In the lab, unstrained TaN (ε, hexagonal B35) shows a band gap of 0 eV (a metal, no gap). r2SCAN predicts that hexagonal TaN (#186) (same cell size and shape as WN) (remark: doubtful: the gap is so narrow that the bands may be crossed or inverted) has a calculated band gap of 0.1 eV. PET-OMat-S (machine-learned potential) gives Ti2CrCN2 (P-3m1) (-2.25% biaxial strain in the (11-20) plane) a volume of 9 Å³/atom. Experimentally, unstrained SiO2 (C2221) has a volume of 15.08 Å³/atom (diffraction). CHGNet 0.3.0 (machine-learned potential) predicts that orthorhombic SiO2 (#20) ((001) in-plane biaxial strain of -1%) has a volume of 16 Å³/atom. In the lab, GaP (F-43m) shows a band gap of 2.26 eV (zinc blende, indirect). PBE0 gives 3C-GaP a calculated band gap of 3.0 eV. PBE predicts that orthorhombic NiPdGeSi (#31) ((001)-plane biaxial strain: -3%, cell clamped out of plane) has a density of states within about 0.2 eV of the Fermi level of 0.262 states/eV per atom. PBE+U predicts that LiNiSiO4 (Imma) has a formation energy of -2.3 eV/atom. PBEsol gives orthorhombic TiW2HfO8 (#65) (+1% strain applied along the [001] axis) a density of states within about 0.4 eV of the Fermi level of 0.411 states/eV per atom, an energy relative to the unstrained cell of 1.083 meV/atom and a uniaxial stress, positive in tension of 3.303 GPa. revPBE gives cubic InSrPb2O6 (#225) a volume of 18 Å³/atom. LDA gives orthorhombic Co8SiGe3 (#44) (at a pressure of 16 GPa) a calculated band gap of 0.0 eV. r2SCAN gives cubic YNaCs2Cl6 (#225) (same cell size and shape as Cs2NaLaCl6) a mean electron effective mass of 1.63 m_e. PBE0 predicts that cubic TiPbO3 has a calculated smallest direct gap of 3.515 eV. PBE gives hexagonal Zn2Cs2Cl3Br3 (#187) ((10-10) in-plane biaxial strain of -1.2%) a lattice constant c of 6.270 Å, a density of 3.923 g/cm³, a mean distance to the nearest neighbour of 2.793 Å, a shortest distance from Zn to its first shell of neighbours of 2.490 Å, a longest distance from Zn to its first shell of neighbours of 2.651 Å and a strain normal to the (10-10) plane of 0.720 %.